DFT results

Formula; Symmetry; measured; Method; Remark; Computed E_g [eV]
BiSc3Se2; #15; -; DFT (r2SCAN); -; 0.00
BeSO4; #82; -; hybrid DFT (HSE06); -; 9.25
spinel ZnMn2O4; -; band gap 1.7 eV (spinel, p-type); hybrid DFT (HSE06); -; 3.02
CuAl2PSe2; #119; -; hybrid DFT (HSE06); -; 2.08
CaPbTi2O6; P4/mmm; -; hybrid DFT (HSE06); -; 2.65
ordered CuGaSe1.5S0.5; #5; CuGaSe1.5S0.5 (alloy, I-42d): band gap 1.87 eV (experimental value quoted from Samanta); DD-r2SCANH with spin-orbit coupling; -; 1.46
Mn7SnN2; #123; -; DFT (r2SCAN); -; 0.00
MgGa2Se2S2; R-3m; -; TASK; -; 2.68
Rb5AuI4; I4/mmm; -; hybrid DFT (HSE06); -; 3.52
Ca2PI; #166; -; hybrid DFT (HSE06); -; 2.42
hexagonal Dy2O3; -; Dy2O3 (Ia-3): band gap 5.0 eV; hybrid DFT (HSE06); 4f levels left out; 5.77
wurtzite AlN; -; band gap 6.2 eV (2H, 300 K); hybrid DFT (HSE06); -; 5.62
cubic Y2O3; #206; band gap 5.6 eV (cubic); r2SCANh; -; 5.49
Pd8GaSn2; P4/mmm; -; DFT (r2SCAN); -; 0.00
FeB2; #62; -; DFT (PBEsol); -; 0.44
Ca3Al2P4; #15; -; hybrid DFT (HSE06); -; 1.93